When ZnO (P63mc) is measured, a = 3.25, c = 5.21 Å.
Q: What does r2SCAN give for zinc(II) oxide (ZnO)?
A: The lattice constant a is 3.240 Å and the lattice constant c is 5.215 Å.

Measurements on Cu3Sn (Cmcm) find a = 5.521, b = 47.781, c = 4.334 Å (293 K, diffraction, on the paper's own axes).
Q: What does r2SCAN give for long-period superstructure epsilon-Cu3Sn?
A: The lattice constant a is 5.500 Å, the lattice constant b is 47.819 Å and the lattice constant c is 4.265 Å.

Measurements on Mg3(PO4)2 (P21/c) find a = 5.077, b = 8.231, c = 8.833 Å (monoclinic alpha phase, powder XRD, on the paper's own axes).
Task: estimate the rVV10 result for farringtonite Mg3(PO4)2 (space group P21/c).
Answer: lattice constant a 5.128 Å, lattice constant b 8.283 Å, lattice constant c 8.905 Å and cell angle β 121.08 degrees

As measured, MgCu2 (Fd-3m) has a = 7.08 Å (C15).
Task: estimate the rev-vdW-DF2 result for MgCu2 (space group Fd-3m).
Answer: lattice constant a 7.011 Å

Q: What does HSEsol give for NbCo3 (space group P6_3mc)?
A: The lattice constant a is 4.805 Å and the lattice constant c is 15.240 Å.

In experiments on Rh2VSn (I4/mmm), a = 4.062, c = 7.291 Å (diffraction).
Q: What does revPBE give for Rh2VSn (space group I4/mmm)?
A: The lattice constant a is 4.110 Å and the lattice constant c is 7.412 Å.

As measured, La10OSe14 (I41/acd) has a = 15.92, c = 21.065 Å (293 K, diffraction).
Task: estimate the optB88-vdW result for La10OSe14 (space group I4_1/acd).
Answer: lattice constant a 15.979 Å and lattice constant c 21.135 Å

Task: estimate the rev-vdW-DF2 result for cuprous fluoride (CuF) (space group F-43m).
Answer: lattice constant a 4.834 Å